Crystal	Symmetry	Case	Theory	Result	measured
SiGe	P3m1	-	DFT-PBE	stiffness matrix element C13 26.37 GPa; stiffness matrix element C33 174.8 GPa; stiffness matrix element C44 42.73 GPa	-
trigonal TiSSe	No. 156	-	PBE+D3(BJ)	stiffness matrix element C13 14.85 GPa; stiffness matrix element C33 51.90 GPa; stiffness matrix element C44 19.90 GPa	-
tetragonal TaSi$_{2}$	No. 139	-	r²SCAN+rVV10	stiffness matrix element C13 108.0 GPa; stiffness matrix element C33 451.1 GPa; stiffness matrix element C44 203.2 GPa; Poisson's ratio (Voigt–Reuss–Hill average) 0.183; aggregate compressional wave velocity V$_{P}$ 6.655 km/s; isotropic aggregate V$_{S}$ 4.146 km/s	TaSi2 (P6422): Poisson's ratio = 0.19 (295 K, resonant ultrasound spectroscopy)
hexagonal InGaS$_{2}$	No. 187	-	DFT (LDA)	stiffness matrix element C13 13.81 GPa; stiffness matrix element C33 45.54 GPa; stiffness matrix element C44 10.46 GPa	-
tetragonal Al$_{4}$Bi$_{2}$AsSb	No. 111	-	DFT-r2SCAN	stiffness matrix element C13 39.18 GPa; stiffness matrix element C33 83.61 GPa; stiffness matrix element C44 40.14 GPa; Poisson's ratio (Voigt–Reuss–Hill average) 0.255; aggregate compressional wave velocity V$_{P}$ 4.307 km/s; isotropic aggregate V$_{S}$ 2.470 km/s	-
rhombohedral InAlO$_{3}$	No. 167	-	DFT-PBE	stiffness matrix element C13 83.63 GPa; stiffness matrix element C33 284.3 GPa; stiffness matrix element C44 83.85 GPa; Poisson's ratio (Voigt–Reuss–Hill average) 0.324; aggregate compressional wave velocity V$_{P}$ 6.718 km/s; isotropic aggregate V$_{S}$ 3.425 km/s	-
tetragonal CoAl$_{3}$	No. 123	-	DFT-PBE	stiffness matrix element C13 64.55 GPa; stiffness matrix element C33 149.4 GPa; stiffness matrix element C44 7.48 GPa; Poisson's ratio (Voigt–Reuss–Hill average) 0.377	-
L10 PtZn	P4/mmm	-	DFT-PBEsol	stiffness matrix element C13 174.4 GPa; stiffness matrix element C33 242.4 GPa; stiffness matrix element C44 90.88 GPa; Poisson's ratio (Voigt–Reuss–Hill average) 0.338; aggregate compressional wave velocity V$_{P}$ 4.430 km/s; isotropic aggregate V$_{S}$ 2.192 km/s	-
tetragonal Li$_{5}$GaN$_{2}$Te	No. 123	-	DFT (LDA)	stiffness matrix element C13 24.23 GPa; stiffness matrix element C33 163.2 GPa; stiffness matrix element C44 14.94 GPa	-
trigonal ZrPCl	No. 156	-	PBE+D3(BJ)	stiffness matrix element C13 9.16 GPa; stiffness matrix element C33 41.56 GPa; stiffness matrix element C44 10.23 GPa; Poisson's ratio (Voigt–Reuss–Hill average) 0.230	-
tetragonal HfTaB$_{2}$	No. 123	in the HfTaC$_{2}$ lattice	DFT-r2SCAN	stiffness matrix element C13 124.9 GPa; stiffness matrix element C33 707.3 GPa; stiffness matrix element C44 124.1 GPa; Poisson's ratio (Voigt–Reuss–Hill average) 0.270; aggregate compressional wave velocity V$_{P}$ 6.344 km/s; isotropic aggregate V$_{S}$ 3.560 km/s	-
rhombohedral Li$_{2}$TaNbO$_{6}$	No. 148	-	DFT-PBEsol	stiffness matrix element C13 104.9 GPa; stiffness matrix element C33 285.3 GPa; stiffness matrix element C44 111.3 GPa; Poisson's ratio (Voigt–Reuss–Hill average) 0.227; aggregate compressional wave velocity V$_{P}$ 6.833 km/s; isotropic aggregate V$_{S}$ 4.062 km/s	-
VMoC2	P4/mmm	-	DFT-PBE	stiffness matrix element C13 148.1 GPa; stiffness matrix element C33 672.1 GPa; stiffness matrix element C44 157.0 GPa; Poisson's ratio (Voigt–Reuss–Hill average) 0.247; aggregate compressional wave velocity V$_{P}$ 8.927 km/s; isotropic aggregate V$_{S}$ 5.176 km/s	-
tetragonal HfZrCN	No. 123	-	DFT-r2SCAN	stiffness matrix element C13 109.2 GPa; stiffness matrix element C33 564.6 GPa; stiffness matrix element C44 182.7 GPa; Poisson's ratio (Voigt–Reuss–Hill average) 0.196; aggregate compressional wave velocity V$_{P}$ 7.205 km/s; isotropic aggregate V$_{S}$ 4.429 km/s	-
TaRu2Co	P4/mmm	-	DFT-PBEsol	stiffness matrix element C13 243.2 GPa; stiffness matrix element C33 406.6 GPa; stiffness matrix element C44 193.7 GPa; direction-averaged Drude plasma frequency 6.588 eV; in-plane Drude plasma frequency 6.618 eV; c-axis unscreened plasma energy 6.529 eV	-
bct Sn	No. 139	-	DFT-PBEsol	stiffness matrix element C13 53.34 GPa; stiffness matrix element C33 69.96 GPa; stiffness matrix element C44 16.65 GPa; Poisson's ratio (Voigt–Reuss–Hill average) 0.396	Sn (β (white), I41/amd): Poisson's ratio = 0.332